Computed values

Task: estimate the PBEsol+SOC result for LuYOsCu [F-43m] (at the lattice parameters of LuYOsAg).
Answer: N(E) within ~0.2 eV of E_F 0.580 states/eV per atom and average band velocity magnitude at E_F 5.090 10⁵ m/s

Task: estimate the PBE+D3 result for CaMgCl₄ [C2/m] (+1% uniaxial strain parallel to [010]).
Answer: calculated minimum direct energy gap 4.598 eV

Task: estimate the DFT (PBE) result for Na₂TaNbO₆ [R3].
Answer: electron effective mass 0.72 m_0

Task: estimate the DFT (LDA) result for LiNiGa [P-62m].
Answer: atomic volume 12 Å^3/atom

Task: estimate the DFT (PBE) result for LiCuIn2Se4 [I-4] (-2.4% biaxial strain in the (001) plane).
Answer: wavenumber of the lowest-lying optical phonon at the Brillouin zone centre (negative if imaginary) 56.81 cm^-1

Q: What does DFT (PBE) give for boron phosphide [F-43m] (at the lattice parameters of BAs)?
A: The mean nearest-neighbour distance is 2.086 Å and the average distance from the P site to its 4 nearest neighbors is 2.086 Å.

Q: What does revPBE give for In₃AlO₆ [Cm]?
A: The calculated minimum direct energy gap is 1.067 eV.

Q: What does HSEsol give for In₂GaP₂As [Imm2]?
A: The calculated minimum direct energy gap is 1.312 eV.

Q: What does DFT (r2SCAN) give for 4H-germanium carbide?
A: The atomic volume is 12 Å^3/atom.

Q: What does HSE03 give for ScPb₂TaO₆ [Amm2] (+2% (001) biaxial strain, out-of-plane dimension fixed)?
A: The calculated minimum direct energy gap is 3.836 eV.

Measurements on BaSi2 (orthorhombic, Pnma) find a highest zone-centre phonon of 486 cm⁻¹ (film, Raman microscopy).
Q: What does DFT (r2SCAN) give for trigonal barium disilicide [P-3m1] (-3% (0001) biaxial strain) (remark: without LO-TO splitting)?
A: The highest-frequency Γ mode without LO–TO splitting is 452 cm^-1.

Q: What does PET-MAD-S 1.6 (machine-learned potential) give for Zn₂STe [P3m1] (0.5 GPa)?
A: The atomic volume is 24 Å^3/atom.

Task: estimate the DFT (PBE) result for Ga₆PAs₄Sb [R3].
Answer: density 4.990 g cm⁻³, mean nearest-neighbour distance 2.464 Å, cell length a 7.058 Å, c 20.15 Å and average distance from the Ga site to its 4 nearest neighbors 2.506 Å

Q: What does PBE+U give for GdPtCu5 [Pnma]?
A: The maximum local spin moment is 6.910 Bohr magnetons.

Task: estimate the PBE+U result for SrCaHf₂O₆ [Imm2].
Answer: wavenumber of the lowest-lying optical phonon at the Brillouin zone centre (negative if imaginary) 34.04 cm^-1

In the lab, NiSi (Pnma) shows a formation enthalpy of -20.5 kcal/mol (298 K).
Task: estimate the DFT (LDA) result for MnP-type nickel monosilicide.
Answer: formation energy from the elements -0.6 eV atom⁻¹

Q: What does DFT (PBEsol) give for a 2D form of Ge₂Bi₃SbTe₈ (+3% in-plane biaxial strain)?
A: The EA is 4.7 eV.

Q: What does AM05 give for cubic cesium lithium molybdate?
A: The wavenumber of the lowest-lying optical phonon at the Brillouin zone centre (negative if imaginary) is -84.60 cm^-1.

Task: estimate the DFT (r2SCAN) result for Nb₄As₃P [P1] (ordering with P1 symmetry, 44% of pairs unlike).
Answer: atomic volume 17 Å^3/atom

Task: estimate the DFT (PBEsol) result for Li2GaAlO4 [C2/m] (+1% biaxial strain in the (001) plane).
Answer: atomic volume 9 Å^3/atom

Task: estimate the PBE+U result for Rb₄Ni₂O₅ [P2₁/c].
Answer: cell length a 7.176 Å, unit-cell edge length b 5.979 Å, c 10.15 Å and angle β between the conventional lattice vectors a and c 98.70 degrees

Task: estimate the AM05+SOC result for L10 ZnPd [P4/mmm].
Answer: calculated VBM–CBM gap 0.0 eV

Q: What does DFT (PBEsol) give for Mn₃Co₃Sn₂ [P-4m2] (at the lattice parameters of Mn₃Co₃Ga₂) (remark: doubtful)?
A: The N(E) within ~0.2 eV of E_F is 1.123 states/eV per atom, the spin polarisation in the vicinity of the Fermi level is -28.91 % and the maximum local spin moment is 2.362 Bohr magnetons.

Task: estimate the RPBE+D3 result for B1 rubidium fluoride (-3% (110) biaxial strain).
Answer: wavenumber of the lowest-lying optical phonon at the Brillouin zone centre (negative if imaginary) 133.7 cm^-1

Q: What does DFT (PBE) give for ZrTiNb₂N₄ [C2/m] (+1% uniaxial strain parallel to [100])?
A: The cell length a is 10.50 Å, the unit-cell edge length b is 3.116 Å, the c is 5.407 Å, the density is 7.245 g cm⁻³, the mean nearest-neighbour distance is 2.173 Å and the minimum first-shell distance around Ti is 2.144 Å.

Q: What does DFT (PBEsol) give for zeta′-Ag₂Ga?
A: The cell length a is 7.626 Å, the c is 2.904 Å, the density is 9.722 g cm⁻³, the mean nearest-neighbour distance is 2.704 Å, the minimum first-shell distance around Ag is 2.661 Å and the longest Ag bond length in the first coordination shell is 2.953 Å.

Q: What does DFT (PBE) give for half-Heusler ScNiBi (-0.8% (001) biaxial strain)?
A: The atomic volume is 20 Å^3/atom.

Task: estimate the SCAN result for rhombohedral antimony [R-3m] (-1% (0001) biaxial strain) (remark: doubtful).
Answer: N(E) within ~0.2 eV of E_F 0.117 states/eV per atom

Task: estimate the DFT (PBEsol) result for Sn3N4 [I-43d] (remark: without LO-TO splitting).
Answer: highest-frequency Γ mode without LO–TO splitting 698 cm^-1

Q: What does DFT (PBE) give for Hf4TiWSi2O16 [P-4m2] (remark: doubtful: it includes the strain energy of another functional's geometry)?
A: The formation energy from the elements is -2.9 eV atom⁻¹.

Task: estimate the DFT (PBE) result for In₃Na₅O₄ [Cmmm] (remark: doubtful).
Answer: atomic volume 18 Å^3/atom

Task: estimate the DFT (PBE) result for a 2D form of molybdenum diselenide (in-plane uniaxial ε = +1.2%, ⊥ shortest lattice translation).
Answer: ionization potential 5.3 eV